Computed values

At the DFT (r2SCAN) level, TlNbO₄ (#30) shows a ρ_calc of 7.775 g/cm^3, a mean nearest-neighbour distance of 1.947 Å, an a of 5.358 Å, a lattice parameter b of 4.930 Å, a cell length c of 5.842 Å and an avg. NN distance at the Tl site (6 neighbors) of 2.257 Å. At the OFR2 level, Ta3NbW2Mo2 (Pmm2) shows an electronic density of states near the Fermi level (within about 0.2 eV) of 0.706 states/eV per atom. At the DD-RSH-CAM+SOC level, BClBrI (#11) shows a calculated Eg^dir of 6.511 eV. At the DFT-PBEsol level, Ca2GaIO6 (R3) shows a formation energy of -1.88 eV/atom. At the sX-LDA level, SiP (R-3m) (+1% biaxial strain in the (0001) plane) shows a calculated Eg^dir of 2.065 eV. In the lab, unstrained SiP (Cmc21) shows a band gap of 1.71 eV. At the Stillinger-Weber (force field) level, CdHg₄Se₃Te₂ (#44) (-0.8% equibiaxial strain in (001)) shows a lowest optical phonon frequency at Γ (imaginary shown as negative) of 33.70 1/cm. According to vdW-DF-cx, K₂NaH₂F (#63) has a conduction-band effective mass of 0.92 m0. At the r2SCAN+rVV10 level, GaSb3STe5 (R3m) shows a formation energy of -0.16 eV/atom. According to DFT-PBEsol, Na₂YBiTe₃Se (#6) (+2% equibiaxial strain in (010)) has a total energy per atom referenced to zero strain of 4.500 meV atom⁻¹ and an average in-plane normal stress (+ tensile, − compressive) of 1.160 GPa. According to DFT (r2SCAN), VMnRu₂ (#123) has a volume of 13.4 Å³ per atom. At the PET-OMAD-S (machine-learned potential) level, BaRh2Sn (R-3m) (+1.5% uniaxial strain along [0001]) (remark: without LO-TO splitting) shows a maximum zone-center phonon frequency (no LO-TO splitting) of 219 1/cm. According to HSE12s, GdKO₂ (#166) has a volume of 19.4 Å³ per atom. According to DFT (r2SCAN), TaNbRu₄Ir₂ (#139) has a calculated energy band gap of 0.00 eV. At the PET-OMAD-S (machine-learned potential) level, Cd3AsBr2Cl (Pm) shows a compression modulus of 15 GPa. At the r2SCAN+D3(BJ)-ATM+SOC level, Ta₄GaZnC₂ (#187) shows an electronic density of states near the Fermi level (within about 0.2 eV) of 0.350 states/eV per atom. At the DFT-PBEsol level, W (Pm-3n) (+1.5% biaxial strain in the (001) plane) shows a calculated energy band gap of 0.00 eV. As measured, unstrained W (β, Pm-3n) has a band gap of 0 eV (a metal, no gap). According to DFT-PBEsol, LiCdP (#166) has an elastic constant C33 of 88.65 GPa, an elastic constant C44 of 28.23 GPa, a νH of 0.238, a polycrystalline longitudinal elastic wave velocity vl of 4.713 km s⁻¹, a transverse elastic wave velocity in the polycrystal of 2.764 km s⁻¹ and a Debye temperature ΘD from the average sound velocity of 344.1 K. At the DFT-PBEsol level, RhPd₃Zn₄ (#123) shows a ρ_calc of 10.51 g/cm^3, a mean nearest-neighbour distance of 2.592 Å, an a of 4.242 Å, a cell length c of 6.002 Å and an avg. NN distance at the Pd site (8 neighbors) of 2.602 Å. According to GFN1-xTB (tight binding), Pb₄SSe₂Te (#160) has a volume of 26.3 Å³ per atom. According to DFT (r2SCAN), Ag₂PtF₆ (#148) (remark: doubtful) has a hole eff. mass (directional harmonic avg.) of 5.191 m0. At the PET-OMAD-S (machine-learned potential) level, Ge₃Si₂ (#166) (+4.5% equibiaxial strain in (0001)) shows a total energy per atom referenced to zero strain of 41.35 meV atom⁻¹ and an average in-plane normal stress (+ tensile, − compressive) of 6.314 GPa. At the DFT (r2SCAN) level, Sc4P3Se (Pm-3m) shows an electronic density of states near the Fermi level (within about 0.2 eV) of 0.202 states/eV per atom, a G_Hill of 70.15 GPa, a Young's modulus (Voigt–Reuss–Hill average) of 171.1 GPa, an elastic constant C11 of 227.1 GPa, an elastic constant C12 of 38.69 GPa and an elastic constant C44 of 57.50 GPa. At the hybrid DFT (HSE06) level, Y₂Zr₂Ir₄AlGa (#21) shows an electronic density of states near the Fermi level (within about 0.4 eV) of 0.519 states/eV per atom and a highest zone-center phonon frequency of the computed cell of 364.7 1/cm. At the DFT (r2SCAN) level, YZn₃Co₂ (#65) shows a magnetization M of 0.44 μB/atom. According to DFT-PBEsol, Sr₂Ir₂AlSi (#99) has a volume of 22.9 Å³ per atom. According to PET-MAD-S 1.6 (machine-learned potential), In2GaAsPSb (Cm) has a formation energy of -0.31 eV/atom. According to LAK, NaLiSeO₄ (#216) has a volume of 18.2 Å³ per atom. According to HISS, Zn₃Al (#12) has a calculated energy band gap of 0.00 eV. At the hybrid DFT (HSE06) level, MgCdO₂ (#122) (external pressure of 12 GPa) shows a calculated Eg^dir of 2.974 eV. At the BEEF-vdW level, Ti₆O (#162) shows an electronic density of states near the Fermi level (within about 0.2 eV) of 0.782 states/eV per atom. According to LAK, ScZnCoGa (F-43m) has a volume of 15.0 Å³ per atom. According to DFT (LDA), BaTaNbO6 (Cm) (+0.75% uniaxial strain along [001]) has a volume of 15.1 Å³ per atom.